In experiments on InF3 (R-3c), a = 5.419, c = 14.43 Å (VF3 type). With hybrid DFT (HSE06), we obtain for InF3 (R-3c) a lattice constant a of 5.622 Å and a lattice constant c of 14.381 Å.
As measured, Ti2GaN (P63/mmc) has a = 3.004 Å (hexagonal). With SCAN, we obtain for Ti2GaN (P63/mmc) a lattice constant a of 2.988 Å and a lattice constant c of 13.222 Å.
When BiSbTeSe2 (R3m) is measured, a = 4.16, c = 29.41 Å (powder XRD of crushed crystals). With DFT-PBE, we obtain for BiSbTeSe2 (R3m, no. 160) a lattice constant a of 4.217 Å and a lattice constant c of 31.277 Å.
Experimentally, Re2Al (I4/mmm) has a = 2.98, c = 9.58 Å (powder). Calculations on Re2Al (I4/mmm, no. 139) with revPBE yield a lattice constant a of 3.007 Å and a lattice constant c of 9.690 Å.
As measured, Ba2In2Se5 (Pbca) has a = 12.225, b = 13.657, c = 13.182 Å (diffraction, on the paper's own axes). With r2SCAN0, we obtain for Ba2In2Se5 (Pbca, no. 61) a lattice constant a of 12.321 Å, a lattice constant b of 13.758 Å and a lattice constant c of 13.282 Å.
Experimentally, TbPO4 (I41/amd) has a = 6.932, c = 6.061 Å (xenotime, single crystal, single-crystal X-ray diffraction). Calculations on tetragonal TbPO4 with DFT-PBE yield a lattice constant a of 7.005 Å and a lattice constant c of 6.081 Å.
Experiment gives ZrO2 (P21/c) a = 5.151, b = 5.212, c = 5.317 Å (high-resolution neutron powder diffraction, on the paper's own axes). With hybrid DFT (HSE06), we obtain for monoclinic ZrO2 (P2_1/c, no. 14) a lattice constant a of 5.151 Å, a lattice constant b of 5.197 Å, a lattice constant c of 5.324 Å and a cell angle β of 99.58 degrees.
Experiment gives Tc (P63/mmc) a = 2.738, c = 4.394 Å (hP2, 298 K). With BEEF-vdW, we obtain for hcp Tc (P6_3/mmc, no. 194) a lattice constant a of 2.758 Å and a lattice constant c of 4.414 Å.
Experiment gives La2Hf2O7 (Fd-3m) a = 10.78 Å (pyrochlore). With B3LYP, we obtain for pyrochlore La2Hf2O7 (Fd-3m, no. 227) a lattice constant a of 10.861 Å.
When SiP2 (Pa-3) is measured, a = 5.704 Å (cubic pyrite-type, powder X-ray diffraction). Calculations on pyrite-type SiP2 (Pa-3, no. 205) with revPBE+D3 yield a lattice constant a of 5.618 Å.
Experimentally, ZrCl2 (R3m) has a = 3.382, c = 19.378 Å (3-layer polytype, single crystal, single-crystal X-ray diffraction). Calculations on 3R-ZrCl2 (R3m) with RPBE (remark: it relaxed far from the starting structure) yield a lattice constant a of 3.450 Å and a lattice constant c of 24.070 Å.
In the lab, V3Ir (Pm-3n) shows a = 4.788 Å (A15). With HSE06+D3, we obtain for A15 V3Ir (Pm-3n, no. 223) a lattice constant a of 4.663 Å.
Measurements on Cu2ZnSiS4 (Pmn21) find a = 7.437, b = 6.4, c = 6.139 Å (296 K, diffraction, on the paper's own axes). Calculations on Cu2ZnSiS4 (Pmn2_1, no. 31) with revTPSS yield a lattice constant a of 7.315 Å, a lattice constant b of 6.413 Å and a lattice constant c of 6.128 Å.
Experimentally, EuMnO3 (Pnma) has a = 5.866, b = 7.448, c = 5.34 Å (diffraction, on the paper's own axes). Calculations on EuMnO3 (Pnma) with PBE0 yield a lattice constant a of 5.907 Å, a lattice constant b of 7.394 Å and a lattice constant c of 5.363 Å.
With BEEF-vdW, we obtain for LuCd4O(BO3)3 (Cm, no. 8) a lattice constant a of 8.035 Å, a lattice constant b of 15.978 Å, a lattice constant c of 3.508 Å and a cell angle β of 99.96 degrees.
In the lab, Hf2SnC (P63/mmc) shows a = 3.32, c = 14.388 Å. Calculations on Hf2SnC MAX phase (P6_3/mmc, no. 194) with rVV10 yield a lattice constant a of 3.367 Å and a lattice constant c of 14.528 Å.
Calculations on Ba2ZnV2O8 (P2_1/c, no. 14) with LAK yield a lattice constant a of 7.976 Å, a lattice constant b of 16.340 Å, a lattice constant c of 6.214 Å and a cell angle β of 90.42 degrees.
Measurements on LiTi2O4 (Fd-3m) find a = 8.391 Å (diffraction). With rVV10, we obtain for spinel LiTi2O4 a lattice constant a of 8.457 Å.
In the lab, PbB4O7 (Pmn21) shows a = 10.86, b = 4.463, c = 4.251 Å (293 K, diffraction, on the paper's own axes). With PBE+D3, we obtain for PbB4O7 (Pmn2_1, no. 31) a lattice constant a of 10.883 Å, a lattice constant b of 4.473 Å and a lattice constant c of 4.264 Å.
In the lab, NbB (Cmcm) shows a = 3.298, b = 8.724, c = 3.166 Å (diffraction, on the paper's own axes). With hybrid DFT (HSE06), we obtain for CrB-type NbB (Cmcm) a lattice constant a of 3.279 Å, a lattice constant b of 8.701 Å and a lattice constant c of 3.158 Å.
Experimentally, ZnSb (Pbca) has a = 6.205, b = 7.746, c = 8.103 Å (orthorhombic ZnSb, 300 K, powder XRD, on the paper's own axes). Calculations on CdSb-type ZnSb with OFR2 yield a lattice constant a of 6.156 Å, a lattice constant b of 7.656 Å and a lattice constant c of 8.046 Å.
In experiments on Ag2MoO4 (Fd-3m), a = 9.279 Å (cubic). With PBE0, we obtain for Ag2MoO4 (Fd-3m, no. 227) a lattice constant a of 9.381 Å.
Experimentally, Al2O3 (R-3c) has a = 4.758, c = 12.991 Å (sapphire, 298 K). Calculations on α-Al2O3 (R-3c) with optB88-vdW yield a lattice constant a of 4.797 Å and a lattice constant c of 13.077 Å.
In the lab, Cd4P2I3 (Pbca) shows a = 12.654, b = 12.89, c = 12.725 Å (diffraction, on the paper's own axes). With PBE0, we obtain for Cd4P2I3 (Pbca, no. 61) a lattice constant a of 12.701 Å, a lattice constant b of 13.085 Å and a lattice constant c of 12.812 Å.